First-principles data

F₄SmTl in Pnma by DFT-r2SCAN → volume per atom 15.7 A^3/atom
SrCu4F12 in Immm by r2SCAN+U → volume per atom 13.1 A^3/atom
C₂HfNb₂ in R3̄m by DFT-r2SCAN → volume per atom 13.5 A^3/atom
Ag₇Ba₈F₈RbTe₈ in I4̄m2, nonmagnetic calculation by r2SCAN+rVV10 → volume per atom 25.6 A^3/atom
As₂CdK₄ in R3̄m by HSE06+D3 → volume per atom 36.0 A^3/atom [observed: volume = 38.42 Å³/atom (diffraction)]
CaIr₂Nb₂ in I4/mmm by r2SCAN+rVV10 → volume per atom 20.4 A^3/atom
BaMg₂O₃ in Cmc2₁, nonmagnetic calculation by DFT-r2SCAN → volume per atom 15.0 A^3/atom
Ga₂Mg₂S₄Se in P3̄m1 by r2SCAN+rVV10 → volume per atom 20.6 A^3/atom
CoTc₃ in P6₃/mmc by DFT-r2SCAN → volume per atom 13.2 A^3/atom
Sc2V2O7 in C2/m by r2SCAN+U+rVV10 → volume per atom 12.7 A^3/atom
Al₁₆CaNi₇O₃₂ in Cm by r2SCAN+U → volume per atom 9.6 A^3/atom
Cs4TlBi3 in P21/c by r2SCAN+rVV10 → volume per atom 45.7 A^3/atom